Benchmark for SrZnPF (P4/nmm)

Volume
- calculated, SevenNet-0+D3(BJ) (machine-learned potential): 17.71 Å³/atom
- calculated, DFT (PBEsol): 17.71 Å³/atom
- calculated, PBE+D4: 18.16 Å³/atom
- calculated, PET-OMat-S (machine-learned potential): 18.63 Å³/atom
- calculated, r2SCAN meta-GGA: 18.15 Å³/atom
- calculated, DFT (PBE): 18.55 Å³/atom
- calculated, PET-MAD-S 1.6+D3(BJ) (machine-learned potential): 17.78 Å³/atom
- calculated, HSE06 hybrid DFT: 18.39 Å³/atom
- calculated, r²SCAN+rVV10: 17.88 Å³/atom
- calculated, TPSS: 18.3 Å³/atom
- calculated, mBEEF: 18.57 Å³/atom
- lab: 18.31 Å³/atom (diffraction)

Lattice constant c
- calculated, DFT (PBEsol): 8.913 Å
- calculated, HSE06 hybrid DFT: 9.053 Å
- calculated, DFT (PBE): 9.072 Å
- lab: 9.011 Å (diffraction)

Lattice constant a
- calculated, HSE06 hybrid DFT: 4.034 Å
- calculated, DFT (PBE): 4.045 Å
- calculated, DFT (PBEsol): 3.986 Å
- lab: 4.032 Å (diffraction)